Calculated properties

Ca4PdAu3Al4Ge4 [R3m] was studied in PET-MAD-S 1.6 (machine-learned potential), where its average volume per atom equals 21.4 Å³/atom.
Within optB88-vdW, a neutral Al vacancy defect (Vac(Al)) (site 3 of 3) in TiRh4Al3 [P4/mmm] (32-atom cell) is found to have a mean density of states in a window of roughly ±0.4 eV centred on E_F of 0.396 states/eV per atom.
a Sr2RhZn(11-20) slab [R3m] (4.3 Å film) was studied in r²SCAN, where its specific surface energy equals 0.61 J m⁻².
Within SG4, the (110) surface of Ag2In3Sn2 [C2/m] (8.4 Å film) is found to have an electron work function of 3.93 eV.
Within WC, Pd substituting for Y (Pd(Y)) in thortveitite-type yttrium pyrosilicate (1 in 6) is found to have a total spin magnetic moment of the cell of 1 μB and a maximum local spin moment of 0.588 μB.
Within r²SCAN, Se substituting for Ge (Se(Ge)) in kesterite copper zinc germanium sulfide [I-4] (1 in 4) is found to have a lattice parameter along the a axis of 5.338 angstrom, a c-axis lattice parameter of 10.57 angstrom, an avg. dopant–NN distance (4 neighbors) of 2.453 angstrom and a relative change in mean atomic volume of 1.632 %.
Within PBEsol, a BaVNiP2(100) slab [I-4m2] (3.9 Å film) is found to have a net spin moment of 0.20 μ_B/atom.
Experimentally, Bi2S3 (Pnma) has a volume of 24.91 Å³/atom (diffraction). bismuthinite (bismuth(III) sulfide) [Pnma] was studied in r²SCAN+D3(BJ), where its average volume per atom equals 25.0 Å³/atom.
Sr2Sb2Te [I4/mmm] was studied in MS0 (remark: doubtful), where its mean density of states in a window of roughly ±0.2 eV centred on E_F equals 0.104 states/eV per atom.
The (10-10) surface of Co3AuSn2 [P-3m1] (7.5 Å film) was studied in PBEsol+SOC, where its net spin moment equals 0.78 μ_B/atom.
Experimentally, bulk Li2ZrO3 (C2/c) has a smallest direct gap of 5.5 eV (powder, UV-vis diffuse reflectance). The (100) face of lithium zirconate (Li2ZrO3) [Cmmm] (6.3 Å film) was studied in HSE06, where its computed bandgap equals 3.36 eV.
Within HSE06, an Ag2Al(001) slab [C2/c] (6.9 Å film) is found to have an electron work function of 4.64 eV.
A neutral H interstitial defect (H(i)) in SrPt3Ga2 [P6/mmm] (36-atom cell) was studied in SG4, where its mean density of states in a window of roughly ±0.4 eV centred on E_F equals 0.293 states/eV per atom.
Nb substituting for W (Nb(W)) in Ta3W2 [I4/mmm] (1 in 10) was studied in r²SCAN, where its lattice parameter along the a axis equals 3.247 angstrom, its c-axis lattice parameter equals 16.25 angstrom, its avg. dopant–NN distance (8 neighbors) equals 2.816 angstrom and its relative change in mean atomic volume equals 0.537 %.
Within HSE06, the (010) surface of MgMnZn6 [Amm2] (4.1 Å film) (remark: doubtful) is found to have an electron work function of 4.11 eV.
a Hf2AlC MAX phase(11-20) slab (8.1 Å film) was studied in HSE12, where its computed bandgap equals 0.00 eV.
Within HSE12s, SrRuOsO6 [P312] (remark: doubtful) is found to have a computed maximum gap around the Fermi energy of 1.746 eV, a computed energy of the lowest unoccupied state relative to the highest occupied state of 1.746 eV and a maximum local spin moment of 2.160 μB.
Within HSE06+D3(BJ), a sheet of ZrSnS2Se2 [Pmn2_1] (1 layer) is found to have an electron affinity of 5.89 eV.
Within r²SCAN, MgFe2 [P6_3/mmc] is found to have a net spin moment of 1.65 μ_B/atom.
Within r²SCAN, ZrPd2In [P4/mmm] is found to have a lattice parameter along the a axis of 3.411 angstrom, a c-axis lattice parameter of 6.342 angstrom, a ρ_calc of 9.428 g/cm3, a mean distance to the closest neighbouring atom of 2.855 angstrom and a shortest interatomic distance of 2.823 angstrom.
Within r²SCAN, the (110) surface of InGaSb2 [Pmn21] (8.7 Å film) is found to have a mean distance to the closest neighbouring atom of 2.723 angstrom, a z_max − z_min of the slab's atomic positions of 7.486 angstrom and a shortest interatomic distance of 2.630 angstrom.
Within r²SCAN, the (001) surface of AgSnMnTe3 [P21/m] (9.3 Å film) is found to have a net spin moment of 0.67 μ_B/atom.
The (110) surface of CoPt2Ni [Pmm2] (6.5 Å film) was studied in r²SCAN (remark: doubtful), where its spin polarization P close to the Fermi level equals -73.34 %.
Within rVV10, Hf2SnSSe5 [Cm] is found to have a lowest optical phonon frequency at Γ (imaginary shown as negative) of 36.13 cm⁻¹.